Simulation summary

Within PBEsol, PdY (space group Cmcm, #63) is found to have an E_form of -0.89 eV per atom. In the lab, PdY (phase not stated) shows a formation enthalpy of -190 kJ/mol, or -0.984 eV/atom (298 K, high temperature calorimetry).

Within PET-OMat-S (machine-learned potential), ordered Ti2BiSb2.5As0.5 (space group Amm2, #38) (+1.2% (010) biaxial strain) (remark: without LO-TO splitting) is found to have an ω_max(Γ) of 243 1/cm.

n = 3 Ruddlesden–Popper O10Sr4Ti3 (+1.6% biaxial strain in (110), no Poisson relaxation) was studied in HSE06, where its calculated E_gap equals 3.23 eV. In the lab, O10Sr4Ti3 (I4/mmm) shows a band gap of 3.39 eV (film, 49.3 nm, in the basal plane, ellipsometry and reflectivity).

Within HSE06, Ag2CdTe4V (space group I-42m, #121) (-1.5% axial strain along [001] at fixed cross-section) is found to have a calculated E_gap of 0.00 eV.

Nb3Se2 (space group R-3m, #166) was studied in PET-OMat-S (machine-learned potential), where its E_form equals -0.19 eV per atom.

CoY (space group P2_1/m, #11) was studied in r2SCAN, where its D(E) averaged from about 0.4 eV below to about 0.4 eV above EF equals 1.055 states/eV per atom.

AlInSc (space group F-43m, #216) was studied in optB88-vdW, where its volume equals 23.3 Å³ per atom.

Within rev-vdW-DF2, germanium monosulfide (space group P3m1, #156) (-1% (0001) biaxial strain) is found to have a volume of 23.3 Å³ per atom. As measured, unstrained GeS (Pnma) has a volume of 20.54 Å³/atom (diffraction).

V3PtN (space group Pm-3m) was studied in PBEsol, where its softest optical mode frequency at q = 0 (negative if unstable) equals 150.6 1/cm.

hcp Au (space group P63/mmc) (+1% uniaxial strain along [11-20], other dimensions held) was studied in LDA, where its calculated E_gap equals 0.00 eV. Measurements on unstrained Au (Fm-3m) find a band gap of 0 eV (a metal, no gap).

Within PBEsol, MgBiS2I (space group C2/m) is found to have a volume of 24.9 Å³ per atom.

Within r2SCAN, zinc-blende cadmium(II) oxide is found to have a maximum zone-centre vibrational frequency of the computational cell of 469.2 1/cm.

PdTiZr (space group P4/nmm, #129) was studied in BLYP, where its E_form equals -0.46 eV per atom.

Within BEEF-vdW, bismuth oxysulfide (space group Pnnm, #58) (+1% axial strain in the [001] direction) is found to have a volume of 19.1 Å³ per atom.

Cl4SSc4Se3 (space group Fmm2, #42) (+2% biaxial strain in (001), no Poisson relaxation) was studied in LDA, where its calculated lowest direct band-gap energy E_dir equals 1.551 eV.

HfNiSi2 (space group P4/nmm, #129) was studied in r2SCAN, where its ρ(300 K) equals 22.5 uOhm cm.